Calculated properties

With vdW-DF-cx, we obtain for substitutional antimony on the iron site (SbFe) in a sheet of Ga2FeS4 (1/4 substitution) an electron work function of 4.16 eV.

With DFT-PBE, we obtain for CdTe (110) (11.7 Å thick) an E_vac − E_VBM of 5.28 eV. Measurements on the (110) surface of CdTe (F-43m) find an ionisation energy of 5.78 eV ((110) face).

With DFT-PBEsol, we obtain for a two-dimensional crystal of GeSb2Te4 a cell length a of 4.193 Å and a geometric thickness (center to center of the outermost atoms) of 10.91 Å.

Calculations on a neutral molybdenum interstitial (Mo_{i}) in Mo4S3Te5 (No. 6) (pure-element reservoirs, 24-atom supercell) with PET-OMat-S (machine-learned potential) (remark: doubtful: it includes the strain energy of another functional's geometry) yield a formation enthalpy of 3.31 eV.

With DFT-PBEsol, we obtain for a neutral vacant cadmium site (VCd) in InAlCdTe4 (No. 82) (supercell size: 35 atoms) (remark: doubtful) a total magnetic moment per cell of 0.000 Bohr magnetons.

Calculations on ZnBaF4 (110) (No. 36) (12.1 Å thick) with RPBE yield an E_vac − E_VBM of 5.92 eV.

Calculations on a neutral sulfur interstitial (S_{i}) in W2SSe3 (No. 156) (supercell size: 24 atoms) with GFN1-xTB (tight binding) yield a theoretical largest energy gap near the Fermi level of 0.771 eV and a theoretical E_LUMO − E_HOMO of 0.771 eV.

With hybrid DFT (HSE06), we obtain for substitutional arsenic on the tellurium site (AsTe) in Mo2Se3Te (No. 156) (1/4 substitution) (remark: doubtful) a total magnetic moment per cell of 0.500 Bohr magnetons and a highest spin magnetic moment among all atomic sites of 0.077 Bohr magnetons.